With HSE06 hybrid DFT, we obtain for ordered Cs0.5Rb0.5At (space group No. 123) a calculated E_g (direct) of 3.74 eV. With PBE force theorem, Monte Carlo, we obtain for Co1 Mn1 N4 Si2 (space group No. 4) (transition: Néel) an AFM transition temperature T_N from force-theorem J_ij of 401 K. Calculations on Fe2O3 (space group Cm) with r2SCAN+U yield a density of 4.76 g/cc. As measured, Fe2O3 (haematite, R-3c) has a density of 5.3 g/cm³ (specific gravity). Calculations on Gd1 H1 O2 (space group No. 31) with r2SCAN meta-GGA yield an E_f of -2.7 eV atom⁻¹. With r2SCAN+U+rVV10, we obtain for Rb2CoPdCl6 (space group P4/mmm) an E_f of -1.4 eV atom⁻¹. With r2SCAN meta-GGA, we obtain for UPtGe (space group Pnma) a magnetic moment per atom of 0.0 μB per atom. With r2SCAN+rVV10, we obtain for Cl6 Cu1 Fe1 (space group No. 13) a maximum local magnetic moment of 3.96 Bohr magnetons and a volume magnetization μ_0M of 0.46 T. With r2SCAN meta-GGA, we obtain for Pb2 Pt1 (space group No. 205) a shear modulus of elasticity of 11 GPa and a Young's modulus (Y) of 33 GPa. Calculations on double perovskite Ca2MnReO6 (space group No. 14) with r2SCAN+rVV10 yield a calculated energy band gap of 0.3 eV. With r2SCAN+rVV10, we obtain for rock-salt ScSb an E_f of -1.1 eV atom⁻¹. Measurements on it find a formation enthalpy of -224 kJ/mol, or -1.161 eV/atom (298 K, direct synthesis calorimetry). Calculations on Ti3Ru (space group Fm-3m) with GGA-PBEsol yield an E_f of -0.3 eV atom⁻¹. Calculations on Cl5 Mn2 (space group No. 12) with r2SCAN+rVV10 yield an E_f of -1.5 eV atom⁻¹. Calculations on Au2 Cs2 Sn1 (space group No. 122) with r2SCAN meta-GGA yield a density of 6.86 g/cc, an energy above the convex hull of competing phases of -18 meV/atom and a cohesive energy of the solid of 2.72 eV atom⁻¹. Calculations on CsCl-type YSb (space group No. 221) with r2SCAN+rVV10 yield an E_f of -1.0 eV atom⁻¹. In the lab, YSb (Fm-3m) shows a formation enthalpy of -249.3 kJ/mol (powder, high-temperature direct synthesis calorimetry). Calculations on As2 Cr4 Zr1 (space group No. 136) (double counting: fixed, kelvin: 600) with PBEsol+DMFT at 600 K with a fixed double counting, paramagnetic yield a DMFT gap in the paramagnetic phase of 0.0 eV, a DMFT quasiparticle mass enhancement m*/m_b of 3.1, a DMFT Sommerfeld coefficient per mole of formula units of 79.8 mJ/(mol K²), a maximum persistent local magnetic moment along one axis in the paramagnetic state (DMFT) of 1.6 Bohr magnetons and a largest single-axis instantaneous local moment from dynamical mean-field theory of 2.63 Bohr magnetons. Calculations on MgVH4 (space group R-3m) with GGA-PBE yield an E_f of -0.1 eV atom⁻¹. Calculations on Al1 Eu1 Na1 Nb1 O6 (space group No. 8) with r2SCAN meta-GGA yield an E_f of -3.0 eV atom⁻¹. Calculations on Fe1 Te1 (space group No. 119) (double counting: following, kelvin: 600) with PBEsol+DMFT at 600 K yield a relative spectral weight of the magnetic ions at the poorer edge of that gap of 82 %. With r2SCAN meta-GGA, we obtain for Ca1 In2 P2 (space group No. 166) a density of 4.43 g/cc, an energy above the convex hull of competing phases of -65 meV/atom and a cohesive energy of the solid of 3.51 eV atom⁻¹. With r2SCAN+U, we obtain for Ba1 La1 Ni1 O4 (space group No. 107) (remark: the magnetic order is undecided) a maximum local magnetic moment of 1.25 Bohr magnetons, a volume magnetization μ_0M of 0.12 T, a magnitude of the spin polarisation of the Fermi-level density of states of 100 % and an energy advantage of parallel spin alignment over the best alternative arrangement of 2.8 meV per magnetic atom. With r2SCAN+U+rVV10, we obtain for TlBiFeO3Br (space group P4/nmm) a magnetic moment per atom of 0.0 μB per atom. With r2SCAN+rVV10, we obtain for Ba(OH)2·H2O (space group No. 6) an atomic volume of 10 Å³ per atom. With r2SCAN meta-GGA, we obtain for Be2 C3 N3 O3 Re1 (space group No. 146) an atomic volume of 11 Å³ per atom. Calculations on WTc4N3 (space group P-6m2) with r2SCAN meta-GGA yield an atomic volume of 11 Å³ per atom. Calculations on Cr1 F5 In1 (space group No. 2) with r2SCAN+U+rVV10 yield a calculated energy band gap of 2.0 eV. Calculations on Cd1 La1 Pb1 (space group No. 189) with r2SCAN meta-GGA yield a magnetic moment per atom of 0.0 μB per atom. Calculations on Ba4 Cu3 O9 Zr1 (space group No. 223) with r2SCAN meta-GGA yield a density of 6.33 g/cc, an energy above the convex hull of competing phases of 16 meV/atom and a cohesive energy of the solid of 5.36 eV atom⁻¹. With r2SCAN linear response, we obtain for Sr2FeO3F (space group P4/nmm) a width of the magnon spectrum calculated by linear response of 100 meV, a Weiss constant θ from linear-response J_ij of -816 K and a spin-wave speed c from linear-response exchange parameters of 41.5 km s⁻¹. Calculations on Be4P2O5F8 (space group C2) with GGA-PBE yield a magnetic moment per atom of 0.0 μB per atom. With GGA-PBE, we obtain for CrTe2 (space group Fd-3m) a maximum local magnetic moment of 2.76 Bohr magnetons, a volume magnetization μ_0M of 0.37 T, a magnitude of the spin polarisation of the Fermi-level density of states of 47 % and an energy advantage of parallel spin alignment over the best alternative arrangement of 48 meV per magnetic atom. Measurements on CrTe2 (P-3m1) find a saturation moment per atom of 0.5667 μB. Calculations on 2H-NbS2 (space group No. 194) with optB86b-vdW yield a density of 4.45 g/cc, an energy above the convex hull of competing phases of 9 meV/atom and a density of states at the Fermi level of 0.96 per eV per atom. In the lab, NbS2 (P63/mmc) shows a density of 4.41 g/cm³ (hexagonal). Calculations on Ce3Si (space group Pm-3m) with r2SCAN meta-GGA yield a density of 7.58 g/cc, an energy above the convex hull of competing phases of 15 meV/atom, a cohesive energy of the solid of 4.55 eV atom⁻¹ and a density of states at the Fermi level of 1.80 per eV per atom.